We ran r2SCAN+D3(BJ) on CdAsI (space group P21/m, No. 11) and found that its formation energy is -0.47 eV per atom.
We ran MACE-MPA-0 (machine-learned potential) on tantalum palladium platinum germanide (Ta2PdPtGe2) (space group Pmc21, No. 26) and found that its lowest optical phonon at the zone centre (negative if imaginary) is 55.75 cm⁻¹.
When chalcopyrite GaCuS2 (+0.75% strain applied along the [100] axis) is calculated with DFT-HSE06, the volume is 19.0 Å³ per atom. Experimentally, unstrained GaCuS2 (I-42d) has a volume of 18.72 Å³/atom (diffraction).
We ran DFT (LDA) on the Cd-Zr-Mo compound CdZr2Mo (space group P4/mmm, No. 123) and found that its volume is 18.9 Å³ per atom.
When magnesium cobalt manganese boride (MgCoMn2B) (space group P4/mmm, No. 123) is calculated with DFT-HSE06, the net magnetic moment is 1.79 μB per atom.
When the Ir-Co-Ni-Ga compound IrCo4NiGa2 (space group R-3m, No. 166) is calculated with SevenNet-l3i5 (machine-learned potential), the bulk modulus is 210 GPa.
We ran DFT-PBEsol on ordered Cd0.6Mg0.4S0.6Te0.4 (space group I-4m2, No. 119) (remark: doubtful) and found that its mean electronic relative permittivity is 6.354 and its long-wavelength refractive index (mean over directions) is 2.521.
We ran MGGAC on FeN3O3Br (space group P63mc, No. 186) (under 2 GPa) (remark: doubtful) and found that its mean electron effective mass is 5.19 electron masses.